Simulation summary

dinickel germanide [P63/mmc, #194]
functional: PET-OMat-S (machine-learned potential)
volume per atom: 12 Å³/atom

LiAlCr4S8 [F-43m, #216]
functional: MACE-MPA-0 (machine-learned potential)
volume per atom: 18 Å³/atom

W3MoS8 [Pmm2, #25], (010) in-plane biaxial strain of +1.6%
functional: PBE+D3(BJ)
volume per atom: 18 Å³/atom

C54 titanium disilicide [Fddd, #70], pressurized to 1.5 GPa
functional: PBEsol
volume per atom: 14 Å³/atom
experiment: TiSi2 (Fddd) at ambient pressure: volume 14.14 Å³/atom (diffraction)